First-principles data

According to r²SCAN, Ti$_2$BiAlO$_6$ (space group P4/mmm, #123) (P = 7.5 GPa) has a lattice parameter along the a axis of 3.856 Å, a cell length c of 7.723 Å, a D$_{calc}$ of 6.185 g/cm³, a nearest-neighbor distance averaged over all atoms of 2.075 Å, a shortest Ti–neighbor distance in the first coordination shell of 1.898 Å and a d$_{max}$ from Ti to its first coordination shell of 1.964 Å. According to LDA, 21R-SiC (space group R3m, #160) (+1.5% equibiaxial strain in (11-20)) has a lattice parameter along the a axis of 3.098 Å, a cell length c of 53.45 Å, a D$_{calc}$ of 3.178 g/cm³, a nearest-neighbor distance averaged over all atoms of 1.887 Å, a shortest Si–neighbor distance in the first coordination shell of 1.887 Å and a d$_{max}$ from Si to its first coordination shell of 1.910 Å. Experiment gives unstrained SiC (21R, R3m) a = 3.08, c = 52.89 Å. Experiment gives unstrained SiC (4-layer polytype, P63mc) a density of 3.18 g/cm³ (ceramic, sintered, mixed 4H/6H, powder with 0.38 wt% O). According to LDA, Mg3Zn5O8 (space group Amm2) has a lattice parameter along the a axis of 3.200 Å, a lattice parameter b of 12.76 Å, a cell length c of 8.977 Å, a D$_{calc}$ of 4.782 g/cm³ and a nearest-neighbor distance averaged over all atoms of 1.948 Å. At the GGA-PBE level, B2 CoAl (space group Pm-3m) (+1% uniaxial strain along [111]) shows a lattice parameter along the a axis of 2.857 Å, a D$_{calc}$ of 6.117 g/cm³, a nearest-neighbor distance averaged over all atoms of 2.468 Å, a shortest Al–neighbor distance in the first coordination shell of 2.468 Å, a d$_{max}$ from Al to its first coordination shell of 2.494 Å and a mean lateral strain ε$_{lat}$ of -0.185 %. Experimentally, unstrained CoAl (Pm-3m) has a = 2.86 Å. Experimentally, unstrained CoAl (Pm-3m) has a density of 6.04 g/cm³. According to GGA-PBE, Na$_2$ZnO$_2$ (space group P2$_1$/c, #14) has a lattice parameter along the a axis of 7.837 Å, a lattice parameter b of 6.049 Å, a cell length c of 5.805 Å, a D$_{calc}$ of 3.473 g/cm³, a nearest-neighbor distance averaged over all atoms of 2.114 Å and a ∠(a, c) of the conventional cell of 94.97 deg. According to GGA-PBEsol, MgCd$_4$Se$_2$Te$_3$ (space group I-4m2, #119) has a lattice parameter along the a axis of 4.490 Å, a cell length c of 31.06 Å, a D$_{calc}$ of 5.382 g/cm³ and a nearest-neighbor distance averaged over all atoms of 2.712 Å. At the GGA-PBEsol level, Cd$_2$SeTe (space group R3m, #160) shows a lattice parameter along the a axis of 4.450 Å, a cell length c of 21.80 Å, a D$_{calc}$ of 5.748 g/cm³, a nearest-neighbor distance averaged over all atoms of 2.681 Å and a shortest interatomic distance involving Cd of 2.633 Å. At the GGA-PBE level, RbCl (space group Pm-3m) (+1% biaxial strain in the (111) plane) shows a lattice parameter along the a axis of 4.013 Å, a D$_{calc}$ of 3.107 g/cm³, a nearest-neighbor distance averaged over all atoms of 3.429 Å, a shortest Cl–neighbor distance in the first coordination shell of 3.429 Å, a d$_{max}$ from Cl to its first coordination shell of 3.491 Å and an out-of-plane strain ε$_⊥$ for the (111) orientation of -1.023 %. In experiments on unstrained RbCl (cubic, Fm-3m), the density is 2.76 g/cm³ (298 K). According to GGA-PBEsol, Hg$_2$MgZn$_3$Se$_6$ (space group P1, #1) (P1 chemical order, 50% hetero-pairs) has a lattice parameter along the a axis of 7.157 Å, a lattice parameter b of 7.161 Å, a cell length c of 7.171 Å, a D$_{calc}$ of 6.061 g/cm³ and a nearest-neighbor distance averaged over all atoms of 2.486 Å. At the PBE+U level, CaCoCr$_3$O$_8$ (space group R-3m, #166) shows a lattice parameter along the a axis of 5.813 Å and a cell length c of 16.74 Å. At the GGA-PBE level, Pd$_5$Cu$_2$ (space group C2/m, #12) shows a lattice parameter along the a axis of 11.76 Å, a lattice parameter b of 2.761 Å, a cell length c of 6.703 Å, a D$_{calc}$ of 10.81 g/cm³, a nearest-neighbor distance averaged over all atoms of 2.673 Å and a ∠(a, c) of the conventional cell of 111.5 deg. At the PBE+U level, CsRbCo$_2$F$_8$ (space group P4/nmm, #129) shows a lattice parameter along the a axis of 7.880 Å and a cell length c of 6.355 Å.